Formula	Space group	Case	expt.	Method	Remark	Result
LiLuBaS₂Te	Cmcm	-	-	PET-MAD-S 1.6+D3(BJ) (machine-learned potential)	-	formation enthalpy -2.04 eV/atom
kyanite (Al₂SiO₅)	-	-2.4% uniaxial strain along [100]	-	DFT-PBEsol	-	harmonic mean of the directional hole effective masses 2.563 m0; strain energy Es 5.862 meV atom⁻¹; uniaxial stress (+ tensile, − compressive) -8.348 GPa
Ta₂SrO₆	P-31m	-	-	DFT (r2SCAN)	-	effective mass of electrons 1.55 m0
Kr	Fm-3m	-	-	r2SCAN+D3(BJ)	-	cell volume per atom 46.3 Å^3/atom
ZnPbSe₂	Pmc2₁	-	-	DFT-PBEsol	without LO-TO splitting	ω_max(Γ) 218 1/cm
RuAlTa	Pmma	-	-	DFT-PBEsol	-	formation enthalpy -0.30 eV/atom
HfTiVSe6	P3m1	-	-	r2SCAN+D3(BJ)	-	unit-cell parameter a 3.585 Å; length of lattice vector c 18.09 Å; calculated density 6.194 g cm⁻³; mean nearest-neighbor separation 2.572 Å
Al2BN2P	P3m1	-	-	RPA@r2SCAN	-	formation enthalpy -0.81 eV/atom
Al₄InP₄As	I-4	-	-	DFT (r2SCAN)	-	bulk modulus B 83 GPa
InAlSi₂Te₆	P312	-	-	PBEsol+D3	-	cell volume per atom 29.0 Å^3/atom
cubic Hf3N4	I-43d	+1.2% uniaxial strain along [111]	unstrained Hf3N4 (I-43d): volume 10.75 Å³/atom (diffraction)	HISS	-	cell volume per atom 10.7 Å^3/atom
bcc Mo	-	-1.5% biaxial strain in the (111) plane	unstrained Mo (Im-3m): volume 15.58 Å³/atom (diffraction)	r2SCAN-L	-	cell volume per atom 15.6 Å^3/atom
WMo2S2Se4	Cm	-	-	DFT (LDA)	doubtful: it includes the strain energy of another functional's geometry	formation enthalpy -0.81 eV/atom
Ga7P6Sb	Cm	-	-	DFT-PBEsol	-	cell volume per atom 21.1 Å^3/atom
Zn₇Hf₆	R-3m	-	-	MACE-MPA-0 (machine-learned potential)	-	isotropic shear modulus μ (Hill approximation) 50.05 GPa; E_Hill 129.7 GPa; elastic stiffness constant C11 175.5 GPa; elastic stiffness constant C12 70.96 GPa; elastic stiffness constant C13 74.06 GPa; elastic stiffness constant C33 162.9 GPa
B₄BiAsSb₂	Amm2	-1.6% biaxial strain in the (001) plane	-	GW (G0W0@HSE06)	-	theoretical smallest direct gap 1.192 eV; median of the energy distribution of optical transitions 5.521 eV
L12 Pt₃Mn	Pm-3m	-	-	BLYP	-	electronic DOS in a window of about ±0.2 eV centered on the Fermi energy 0.885 states/eV per atom; average electron speed at the Fermi level 3.725 10⁵ m/s; DOS spin polarization near EF 10.80 %; isotropic shear modulus μ (Hill approximation) 57.11 GPa; E_Hill 153.9 GPa; elastic stiffness constant C11 221.9 GPa
C₄H₅N₃O₂	P1	-1% uniaxial strain along [010]	-	DFT (r2SCAN)	doubtful	effective mass of electrons 2.78 m0
RhIr₂Fe	I-4m2	-	-	DFT (r2SCAN)	doubtful	cell volume per atom 13.7 Å^3/atom
SnAuSb	P2₁3	+1% biaxial strain in the (001) plane	-	hybrid DFT (HSE06)	-	theoretical VBM–CBM gap 0.00 eV
LuBaO₆I	P312	-	-	hybrid DFT (HSE06)	-	theoretical VBM–CBM gap 4.00 eV
GaZnAu₂Y₄	R-3m	-	-	DFT (r2SCAN)	-	calculated density 7.956 g cm⁻³; mean nearest-neighbor separation 3.057 Å; unit-cell parameter a 5.060 Å; length of lattice vector c 24.98 Å; avg. NN distance at the Au site (14 neighbors) 3.314 Å
Li₂SiTe₃	Imm2	-	-	vdW-DF-C09	-	bulk modulus B 29 GPa
BiCa₂I	R-3m	on the lattice of Sr2BiI	-	DFT (r2SCAN)	-	bulk modulus B 14 GPa
CuCaO₂	Cmmm	at 16 GPa	-	HSE12	doubtful	theoretical smallest direct gap 0.629 eV
Ti₃VHfS₁₀	P3m1	-	-	rev-vdW-DF2	-	cell volume per atom 19.0 Å^3/atom
RhRbCs₂O₆	Fm-3m	+2% biaxial strain in the (001) plane	-	DFT (LDA)	doubtful: the average over energy may be far from the value at the Fermi level itself, and can even change the other way	electronic DOS in a window of about ±0.2 eV centered on the Fermi energy 1.636 states/eV per atom
Zr2N2O	I4/mmm	+3% biaxial strain in the (100) plane, other dimensions held	-	hybrid DFT (HSE06)	doubtful	harmonic mean of the directional hole effective masses 0.737 m0
PbCr3SnO9	Cc	-	-	PBE+U	-	theoretical k-mesh bandgap (can be wider than the actual bandgap, values under 0.1 eV given as 0) 0.98 eV
Pd₇Ge	Fm-3m	-	-	PET-OMAD-S (machine-learned potential)	-	polycrystalline longitudinal sound velocity 4.484 km/s; polycrystalline shear wave velocity 1.833 km/s; Debye temperature derived from elastic moduli 253.4 K
Re₃Si	Pm-3n	-	-	HISS	-	cell volume per atom 13.9 Å^3/atom
Sr2Rh2Ni	Immm	-	-	DFT (LDA)	doubtful: it includes the strain energy of another functional's geometry	formation enthalpy -0.16 eV/atom